Calculated properties

When Au2 Co1 Cu1 Sn2 in #71 is calculated with DFT (PBEsol) (remark: not the ground state), the longitudinal wave velocity of the polycrystalline aggregate is 3.652 km s⁻¹, the aggregate shear-wave velocity V_S is 1.626 km s⁻¹ and the θ_D^el is 211.5 K. When Zn1 Zr3 in #47 is calculated with DFT (PBEsol), the longitudinal wave velocity of the polycrystalline aggregate is 4.694 km s⁻¹, the aggregate shear-wave velocity V_S is 2.425 km s⁻¹ and the θ_D^el is 298.7 K. When Al1 Pt1 Ta1 in #216 is calculated with PET-MAD-S 1.6 (machine-learned potential), the longitudinal wave velocity of the polycrystalline aggregate is 4.644 km s⁻¹, the aggregate shear-wave velocity V_S is 2.349 km s⁻¹ and the θ_D^el is 296.8 K. We ran DFT (PBEsol) on Ca3 Hf2 N6 Zr1 in #12 and found that its longitudinal wave velocity of the polycrystalline aggregate is 7.159 km s⁻¹, its aggregate shear-wave velocity V_S is 4.410 km s⁻¹ and its θ_D^el is 618.7 K. We ran DFT (PBEsol) on Be1 Cd2 S2 Se2 Zn1 in #6 and found that its longitudinal wave velocity of the polycrystalline aggregate is 4.463 km s⁻¹, its aggregate shear-wave velocity V_S is 2.259 km s⁻¹ and its θ_D^el is 269.5 K. When C1 N2 Ti6 Zr3 in #12 is calculated with DFT (PBEsol), the longitudinal wave velocity of the polycrystalline aggregate is 6.782 km s⁻¹, the aggregate shear-wave velocity V_S is 3.893 km s⁻¹ and the θ_D^el is 522.7 K. We ran DFT (PBEsol) on C1 Ca2 Ge1 Os2 Si1 in #8 and found that its longitudinal wave velocity of the polycrystalline aggregate is 4.849 km s⁻¹, its aggregate shear-wave velocity V_S is 2.772 km s⁻¹ and its θ_D^el is 353.9 K. We ran DFT (PBEsol) on ordered Zr1.5Ti0.5N in #38 and found that its longitudinal wave velocity of the polycrystalline aggregate is 7.132 km s⁻¹, its aggregate shear-wave velocity V_S is 4.007 km s⁻¹ and its θ_D^el is 540.8 K. When Ba2Sr2AsSe2I in P2/m is calculated with DFT (PBEsol), the longitudinal wave velocity of the polycrystalline aggregate is 3.639 km s⁻¹, the aggregate shear-wave velocity V_S is 2.073 km s⁻¹ and the θ_D^el is 210.4 K. When Au6 Bi3 Sb1 Sn2 in #38 is calculated with DFT (PBEsol), the longitudinal wave velocity of the polycrystalline aggregate is 2.939 km s⁻¹, the aggregate shear-wave velocity V_S is 1.188 km s⁻¹ and the θ_D^el is 139.2 K. When half-Heusler LuNiSb in #216 (at 8 GPa) is calculated with PET-OMAD-S (machine-learned potential), the longitudinal wave velocity of the polycrystalline aggregate is 4.610 km s⁻¹, the aggregate shear-wave velocity V_S is 2.474 km s⁻¹ and the θ_D^el is 310.8 K. In experiments on LuNiSb (F-43m) at ambient pressure, the longitudinal speed of sound is 4.5 km/s (polycrystal, 295 K, ultrasonic pulse measurement) and the transverse speed of sound is 2.585 km/s (polycrystal, 295 K, ultrasonic pulse measurement). When Co5 Zr1 in #216 is calculated with MACE-MPA-0 (machine-learned potential), the longitudinal wave velocity of the polycrystalline aggregate is 5.710 km s⁻¹, the aggregate shear-wave velocity V_S is 2.823 km s⁻¹ and the θ_D^el is 403.5 K. We ran DFT (PBEsol) on As1 B1 K3 P1 in #9 and found that its longitudinal wave velocity of the polycrystalline aggregate is 3.652 km s⁻¹, its aggregate shear-wave velocity V_S is 1.889 km s⁻¹ and its θ_D^el is 204.6 K. We ran DFT (PBEsol) on ScHfB4 in Immm and found that its longitudinal wave velocity of the polycrystalline aggregate is 8.494 km s⁻¹, its aggregate shear-wave velocity V_S is 5.581 km s⁻¹ and its θ_D^el is 851.7 K. When Al2 Ca2 Ga4 Mg1 Zn1 in #21 is calculated with DFT (PBEsol), the longitudinal wave velocity of the polycrystalline aggregate is 5.374 km s⁻¹, the aggregate shear-wave velocity V_S is 3.281 km s⁻¹ and the θ_D^el is 399.7 K. We ran DFT (PBEsol) on C1 N3 Nb4 in #42 and found that its longitudinal wave velocity of the polycrystalline aggregate is 8.517 km s⁻¹, its aggregate shear-wave velocity V_S is 4.971 km s⁻¹ and its θ_D^el is 742.9 K. When As3 Cs4 P1 Si2 in #8 is calculated with hybrid DFT (HSE06), the longitudinal wave velocity of the polycrystalline aggregate is 2.653 km s⁻¹, the aggregate shear-wave velocity V_S is 1.485 km s⁻¹ and the θ_D^el is 149.4 K. We ran DFT (PBEsol) on Ca6 F1 N1 Pb2 in #225 and found that its longitudinal wave velocity of the polycrystalline aggregate is 4.478 km s⁻¹, its aggregate shear-wave velocity V_S is 2.812 km s⁻¹ and its θ_D^el is 323.1 K. We ran DFT (PBEsol) on Hf1 Ti1 W1 in #74 and found that its longitudinal wave velocity of the polycrystalline aggregate is 4.112 km s⁻¹, its aggregate shear-wave velocity V_S is 1.713 km s⁻¹ and its θ_D^el is 221.1 K. We ran DFT (PBEsol) on Cd2Zn4TeSSe4 in P1 and found that its longitudinal wave velocity of the polycrystalline aggregate is 4.064 km s⁻¹, its aggregate shear-wave velocity V_S is 2.065 km s⁻¹ and its θ_D^el is 237.4 K. When Ba3CaZn4Ge4 in C2/m is calculated with DFT (PBEsol), the longitudinal wave velocity of the polycrystalline aggregate is 4.040 km s⁻¹, the aggregate shear-wave velocity V_S is 2.385 km s⁻¹ and the θ_D^el is 267.9 K. When Cu2 Mg1 Y1 in #225 is calculated with PET-OMAD-S (machine-learned potential), the longitudinal wave velocity of the polycrystalline aggregate is 4.348 km s⁻¹, the aggregate shear-wave velocity V_S is 2.110 km s⁻¹ and the θ_D^el is 270.9 K. When RbCd2BO3BrCl in R3 is calculated with HISS, the longitudinal wave velocity of the polycrystalline aggregate is 3.336 km s⁻¹, the aggregate shear-wave velocity V_S is 1.670 km s⁻¹ and the θ_D^el is 187.5 K. When Li1 Pt1 Ti1 Tl1 in #216 is calculated with PET-OMat-S (machine-learned potential), the longitudinal wave velocity of the polycrystalline aggregate is 3.908 km s⁻¹, the aggregate shear-wave velocity V_S is 1.913 km s⁻¹ and the θ_D^el is 250.7 K. We ran DFT (PBEsol) on As2 Be3 H3 Sb1 Sr3 in #146 and found that its longitudinal wave velocity of the polycrystalline aggregate is 5.137 km s⁻¹, its aggregate shear-wave velocity V_S is 3.208 km s⁻¹ and its θ_D^el is 412.1 K. When B1 Ni6 Y2 in #225 is calculated with SevenNet-l3i5 (machine-learned potential) (remark: doubtful: the cell is unstable against strain in DFT), the longitudinal wave velocity of the polycrystalline aggregate is 4.863 km s⁻¹, the aggregate shear-wave velocity V_S is 1.985 km s⁻¹ and the θ_D^el is 283.1 K. When ordered Hf5Zn0.5Cd0.5 in #139 is calculated with DFT (PBEsol), the longitudinal wave velocity of the polycrystalline aggregate is 3.586 km s⁻¹, the aggregate shear-wave velocity V_S is 1.859 km s⁻¹ and the θ_D^el is 225.3 K. We ran vdW-DF2 on Cd6 O8 Zr1 in #225 and found that its longitudinal wave velocity of the polycrystalline aggregate is 4.751 km s⁻¹, its aggregate shear-wave velocity V_S is 2.352 km s⁻¹ and its θ_D^el is 316.4 K. We ran DFT (PBEsol) on Ba3 S1 Se3 Sr1 in #47 and found that its longitudinal wave velocity of the polycrystalline aggregate is 3.958 km s⁻¹, its aggregate shear-wave velocity V_S is 2.262 km s⁻¹ and its θ_D^el is 233.4 K. We ran PET-OMAD-S (machine-learned potential) on manganese monosilicide in #221 and found that its longitudinal wave velocity of the polycrystalline aggregate is 7.504 km s⁻¹, its aggregate shear-wave velocity V_S is 3.914 km s⁻¹ and its θ_D^el is 593.5 K. In the lab, MnSi (phase not stated) shows a Debye temperature of 660 K (from elastic constants, calculated from measured elastic constants). When Ta1 V4 Zr1 in #216 is calculated with PET-OMat-S (machine-learned potential), the longitudinal wave velocity of the polycrystalline aggregate is 4.356 km s⁻¹, the aggregate shear-wave velocity V_S is 1.102 km s⁻¹ and the θ_D^el is 149.2 K. When N1 O3 Y4 in #221 is calculated with SevenNet-0 (machine-learned potential), the longitudinal wave velocity of the polycrystalline aggregate is 6.471 km s⁻¹, the aggregate shear-wave velocity V_S is 3.507 km s⁻¹ and the θ_D^el is 481.0 K.